Simulation summary

1. CdS (R3m, #160), +3% uniaxial strain along [1-100]: LDA volume 24 Å³ per atom; vs observed: unstrained CdS (F-43m): volume = 24.81 Å³/atom (diffraction)
2. Ca2MgS3 (P-3m1): MACE-MPA-0 (machine-learned potential) shear modulus (Hill average) 39.29 GPa, Young's modulus (Hill average) 97.15 GPa, elastic constant C11 109.5 GPa, elastic constant C12 37.29 GPa, elastic constant C13 36.54 GPa, elastic constant C33 113.3 GPa
3. Tl2VSCl5 (I4mm): r²SCAN hole mass (harmonic mean over directions) 0.742 m_e
4. AuCu2Fe (R-3m, #166): r²SCAN density of states within about 0.2 eV of the Fermi level 0.551 states/eV per atom, mean Fermi velocity 4.949 10⁵ m/s, spin polarisation near the Fermi level -51.31 %, largest spin moment on one atom 3.064 μB